Q: What does DFT-PBE give for trigonal AlSc2N3 (P-3m1, No. 164) (at 3 GPa)?
A: The lattice constant a is 3.091 Å, the lattice constant c is 7.519 Å, the density is 4.242 g/cm³ and the mean distance to the nearest neighbour is 2.164 Å.

Q: What does DFT-PBEsol give for tetragonal Pd2BaPAs (P4mm, No. 99)?
A: The volume is 20.7 Å³ per atom.

Q: What does DFT-PBE give for orthorhombic W5Nb (Cmmm, No. 65) (at 6 GPa)?
A: The calculated band gap is 0.00 eV.

Q: What does PET-OMat-S (machine-learned potential) give for monoclinic NiIrGeSi (Pm, No. 6)?
A: The formation energy is -0.44 eV per atom.

Task: estimate the CHGNet 0.3.0+D3(BJ) (machine-learned potential) result for a 2D sheet of MoTe2 (+0.8% uniaxial strain in its plane, at right angles to a shortest lattice vector) (remark: without LO-TO splitting).
Answer: highest zone-center phonon frequency 252 cm⁻¹

Task: estimate the DFT-PBEsol result for monoclinic ordered Ir2In0.5Al0.5B2 (C2/m, No. 12).
Answer: volume 11.8 Å³ per atom

Q: What does DFT-PBE give for tetragonal ordered GeSe0.5S0.5 (P4/mmm, No. 123)?
A: The elastic constant C44 is 33.64 GPa, the Poisson's ratio (Hill average) is 0.191, the longitudinal speed of sound in a polycrystal is 5.023 km/s, the transverse speed of sound in a polycrystal is 3.106 km/s and the elastic Debye temperature is 366.3 K.

Q: What does DFT-PBE give for InScAlAs3 (Imm2)?
A: The mean electron effective mass is 0.14 electron masses.

Task: estimate the DFT-PBEsol result for GaAl4BN6 (P3m1).
Answer: hole mass (harmonic mean over directions) 0.837 m_e

Task: estimate the PET-MAD-S 1.6 (machine-learned potential) result for orthorhombic VHfSiGe (Pmm2, No. 25) (+1.2% biaxial strain in the (001) plane) (remark: doubtful: it relaxed to a cell whose proportions differ from the given one's by over 8%).
Answer: volume 16.3 Å³ per atom

Q: What does optB86b-vdW give for ZrC (P63/mmc) (at 10 GPa)?
A: The density of states at the Fermi level is 0.147 states/eV per atom.

Task: estimate the DFT (LDA) result for tetragonal ordered Cu2Sb0.5As0.5 (P4mm, No. 99).
Answer: density of states within about 0.2 eV of the Fermi level 0.341 states/eV per atom

Task: estimate the DFT-PBE result for CdIn2Se4 (I-42m).
Answer: volume 29.9 Å³ per atom

Task: estimate the DFT-r2SCAN result for tetragonal NbNaO2S (P4/mmm, No. 123) (remark: doubtful).
Answer: hole mass (harmonic mean over directions) 0.484 m_e

Task: estimate the DFT-HSE06 result for orthorhombic FeSe (Cmme, No. 67) (+1.5% biaxial strain in the (001) plane, other dimensions held).
Answer: largest spin moment on one atom 3.207 μB

Experimentally, unstrained CdSiO3 (P21/c) has a band gap of 5.1 eV (powder, 10 K, synchrotron UV-VUV luminescence excitation edge).
Task: estimate the HSE06@PBE result for monoclinic CdSiO3 (C2/m, No. 12) (-1.5% biaxial strain in the (100) plane).
Answer: calculated band gap 3.81 eV

Task: estimate the DFT-r2SCAN result for orthorhombic In4CuAg3 (Pmm2, No. 25).
Answer: longest distance from In to its first shell of neighbours 3.412 Å

Task: estimate the DFT-PBE result for tetragonal AlRuBi2O6 (P4/mmm, No. 123).
Answer: density of states within about 0.2 eV of the Fermi level 0.319 states/eV per atom and largest spin moment on one atom 0.801 μB

Task: estimate the PBE+D3(BJ) result for monoclinic Pt2HfSe6 (C2/m, No. 12).
Answer: lowest optical phonon at the zone centre (negative if imaginary) -47.28 cm⁻¹

Q: What does DFT-PBE give for GeSiO4 (I-4) (-3% uniaxial strain along [100])?
A: The mean electron effective mass is 0.55 electron masses.

Q: What does WC give for zeta phase Zn13Fe (+4.5% shear strain between [100] and [010])?
A: The calculated band gap is 0.00 eV.

Task: estimate the MEAM (force field) result for orthorhombic CoFeMn (Fmm2, No. 42).
Answer: shear modulus (Hill average) 56.24 GPa, Young's modulus (Hill average) 152.4 GPa, highest zone-centre vibration of the computed cell 246.7 cm⁻¹, Poisson's ratio (Hill average) 0.355, longitudinal speed of sound in a polycrystal 5.571 km/s and transverse speed of sound in a polycrystal 2.642 km/s

Task: estimate the PBE+D3(BJ) result for hexagonal SnMo3S8 (P-6m2, No. 187) (remark: without LO-TO splitting).
Answer: highest zone-center phonon frequency 451 cm⁻¹

Q: What does PET-OMat-S (machine-learned potential) give for trigonal ordered GaP0.5As0.5 (P3m1, No. 156)?
A: The elastic constant C44 is 37.96 GPa, the Poisson's ratio (Hill average) is 0.235, the Vickers hardness (empirical estimate) is 6.446 GPa, the longitudinal speed of sound in a polycrystal is 5.194 km/s, the transverse speed of sound in a polycrystal is 3.057 km/s and the elastic Debye temperature is 358.4 K.